Calculated properties

When La3Rh4Ga2 in No. 12 is calculated with r²SCAN, the unscreened Drude ħω_p is 3.39 eV, the lowest of the three principal unscreened plasma energies is 2.59 eV, the lowest volume plasmon energy Ep is 11.66 eV, the solar absorptance at zero transmittance is 43 %, the fraction of daylight transmitted by a 10-nm-thick film is 24 % and the hyperbolic bandwidth is 0.00 eV.
We ran r²SCAN on Mg2Ga in No. 189 and found that its unscreened Drude ħω_p is 5.46 eV, its lowest of the three principal unscreened plasma energies is 3.89 eV, its lowest volume plasmon energy Ep is 12.67 eV, its negative of the ratio of the real to the imaginary part of the permittivity at 633 nm is 0.42, its solar absorptance at zero transmittance is 27 % and its fraction of daylight transmitted by a 10-nm-thick film is 9 %.
When Au10In3 in No. 176 is calculated with r²SCAN, the unscreened Drude ħω_p is 7.08 eV, the lowest of the three principal unscreened plasma energies is 6.10 eV, the negative of the ratio of the real to the imaginary part of the permittivity at 633 nm is 1.5, the solar absorptance at zero transmittance is 22 %, the fraction of daylight transmitted by a 10-nm-thick film is 34 % and the hyperbolic bandwidth is 0.00 eV.
When Cu3Te2S2 in No. 12 is calculated with r²SCAN, the unscreened Drude ħω_p is 2.86 eV, the lowest of the three principal unscreened plasma energies is 2.37 eV, the lowest volume plasmon energy Ep is 18.16 eV, the negative of the ratio of the real to the imaginary part of the permittivity at 633 nm is 0.03, the solar absorptance at zero transmittance is 52 % and the fraction of daylight transmitted by a 10-nm-thick film is 31 %.
When Sc5Ru4Pt in P4/mmm is calculated with r²SCAN, the unscreened Drude ħω_p is 5.83 eV, the lowest of the three principal unscreened plasma energies is 5.62 eV, the lowest volume plasmon energy Ep is 11.30 eV, the solar absorptance at zero transmittance is 41 %, the fraction of daylight transmitted by a 10-nm-thick film is 34 % and the hyperbolic bandwidth is 0.00 eV.
When ScNi3Cu2 in No. 191 is calculated with r²SCAN, the unscreened Drude ħω_p is 4.30 eV, the lowest of the three principal unscreened plasma energies is 3.90 eV, the lowest volume plasmon energy Ep is 7.68 eV, the negative of the ratio of the real to the imaginary part of the permittivity at 633 nm is 0.57, the solar absorptance at zero transmittance is 34 % and the fraction of daylight transmitted by a 10-nm-thick film is 29 %.
When Nb2CuGa3 in No. 194 is calculated with r²SCAN, the unscreened Drude ħω_p is 2.51 eV, the lowest of the three principal unscreened plasma energies is 2.13 eV, the lowest volume plasmon energy Ep is 17.84 eV, the solar absorptance at zero transmittance is 46 %, the fraction of daylight transmitted by a 10-nm-thick film is 18 % and the hyperbolic bandwidth is 0.00 eV.
We ran r²SCAN on Ba4Au3Br in No. 65 and found that its unscreened Drude ħω_p is 1.62 eV, its lowest of the three principal unscreened plasma energies is 1.53 eV, its lowest volume plasmon energy Ep is 2.36 eV, its width of the transparent region above the plasmon frequency is 0.00 eV, its negative of the ratio of the real to the imaginary part of the permittivity at 633 nm is 2.2 and its solar absorptance at zero transmittance is 46 %.
When CaY3Ru2 in No. 123 is calculated with r²SCAN, the unscreened Drude ħω_p is 3.85 eV, the lowest of the three principal unscreened plasma energies is 3.43 eV, the lowest volume plasmon energy Ep is 11.35 eV, the negative of the ratio of the real to the imaginary part of the permittivity at 633 nm is 0.30, the solar absorptance at zero transmittance is 44 % and the fraction of daylight transmitted by a 10-nm-thick film is 37 %.
We ran r²SCAN on Ni2CoAl in No. 216 and found that its unscreened Drude ħω_p is 6.54 eV, its lowest volume plasmon energy Ep is 16.37 eV, its negative of the ratio of the real to the imaginary part of the permittivity at 633 nm is 0.69, its solar absorptance at zero transmittance is 35 %, its fraction of daylight transmitted by a 10-nm-thick film is 31 % and its average interband ε₂ between 800 and 2500 nm is 14.
We ran r²SCAN on TiW3 in No. 71 and found that its unscreened Drude ħω_p is 5.76 eV, its lowest of the three principal unscreened plasma energies is 4.89 eV, its lowest volume plasmon energy Ep is 15.50 eV, its negative of the ratio of the real to the imaginary part of the permittivity at 633 nm is 0.08, its solar absorptance at zero transmittance is 37 % and its fraction of daylight transmitted by a 10-nm-thick film is 18 %.
We ran r²SCAN on nickel monosilicide (NiSi) in No. 12 and found that its unscreened Drude ħω_p is 5.80 eV, its lowest of the three principal unscreened plasma energies is 5.13 eV, its lowest volume plasmon energy Ep is 21.02 eV, its solar absorptance at zero transmittance is 46 %, its fraction of daylight transmitted by a 10-nm-thick film is 26 % and its hyperbolic bandwidth is 0.00 eV. As measured, NiSi (Pnma) has a plasma energy of 3.8 eV (Drude fit to optical constants).
We ran r²SCAN on Sc6Si2SeS3 in C2/m and found that its unscreened Drude ħω_p is 3.85 eV, its lowest of the three principal unscreened plasma energies is 3.41 eV, its lowest volume plasmon energy Ep is 18.05 eV, its solar absorptance at zero transmittance is 56 %, its fraction of daylight transmitted by a 10-nm-thick film is 39 % and its hyperbolic bandwidth is 0.00 eV.
When MoMnRuAl in No. 216 is calculated with r²SCAN, the unscreened Drude ħω_p is 2.87 eV, the lowest volume plasmon energy Ep is 19.63 eV, the solar absorptance at zero transmittance is 39 %, the fraction of daylight transmitted by a 10-nm-thick film is 19 % and the average interband ε₂ between 800 and 2500 nm is 52.
When Ca2Mg3Pt2Sn in Cm is calculated with r²SCAN, the unscreened Drude ħω_p is 3.57 eV, the lowest of the three principal unscreened plasma energies is 2.23 eV, the lowest volume plasmon energy Ep is 11.41 eV, the negative of the ratio of the real to the imaginary part of the permittivity at 633 nm is 0.50, the solar absorptance at zero transmittance is 37 % and the fraction of daylight transmitted by a 10-nm-thick film is 39 %.
When RhPdPtCu in No. 99 is calculated with r²SCAN, the unscreened Drude ħω_p is 6.15 eV, the lowest of the three principal unscreened plasma energies is 5.49 eV, the negative of the ratio of the real to the imaginary part of the permittivity at 633 nm is 0.73, the solar absorptance at zero transmittance is 26 %, the fraction of daylight transmitted by a 10-nm-thick film is 18 % and the hyperbolic bandwidth is 0.00 eV.